First-principles data

We ran MS-PBEl on TiV2Ga3 (Cmmm, orthorhombic) and found that its enthalpy of formation is -0.4 eV atom⁻¹.

We ran r2SCAN on WPtNi (P4/nmm) and found that its enthalpy of formation is -0.1 eV atom⁻¹.

When L10 PdCu is calculated with PET-OMAD-S (machine-learned potential), the enthalpy of formation is -0.1 eV atom⁻¹. Experiment gives PdCu (Pm-3m) a formation enthalpy of -25.3 kJ/mol, or -0.131 eV/atom.

When Zn2Sc2Zr (I4/mmm) is calculated with LDA (remark: doubtful: it includes the strain energy of another functional's geometry), the enthalpy of formation is -0.2 eV atom⁻¹.

When CsRb2TcO4 (I-4, tetragonal) is calculated with LDA (remark: doubtful: it relaxed to a cell whose proportions differ from the given one's by over 8%), the enthalpy of formation is -1.8 eV atom⁻¹.

We ran PBEsol on Sn5Se3Te2 (Immm) and found that its enthalpy of formation is -0.4 eV atom⁻¹.

When AgCu2PTe4 (I-42m) is calculated with SCAN+rVV10 (remark: doubtful: it includes the strain energy of another functional's geometry), the enthalpy of formation is 0.0 eV atom⁻¹.

When Zn2SbTe (P-6m2, hexagonal) is calculated with WC, the enthalpy of formation is 0.0 eV atom⁻¹.

When Ni5Al4Si (P4/mmm, tetragonal) is calculated with HSE06, the enthalpy of formation is -0.7 eV atom⁻¹.

When delta-YH2 (Fm-3m, cubic) is calculated with optB88-vdW, the enthalpy of formation is -0.8 eV atom⁻¹. In the lab, it shows a formation enthalpy of -221.8 kJ/mol (cubic, 298 K).

When HfPt2SSe5 (P3m1, trigonal) is calculated with r2SCAN+D3(BJ), the enthalpy of formation is -0.8 eV atom⁻¹.

We ran LDA on AuAg3 (P63/mmc, hexagonal) (remark: doubtful: it includes the strain energy of another functional's geometry) and found that its enthalpy of formation is 0.0 eV atom⁻¹.

When CoAl2 (Fm-3m) is calculated with r2SCAN, the enthalpy of formation is -0.2 eV atom⁻¹.

We ran mBEEF on TiTaPtAl5 (Pmm2, orthorhombic) (remark: doubtful: it includes the strain energy of another functional's geometry) and found that its enthalpy of formation is -0.5 eV atom⁻¹.

When Pd3Ag3Sn2 (P-6m2, hexagonal) is calculated with r2SCAN+rVV10, the enthalpy of formation is -0.2 eV atom⁻¹.

We ran LDA on PdAg8 (I4/mmm, tetragonal) and found that its enthalpy of formation is 0.0 eV atom⁻¹.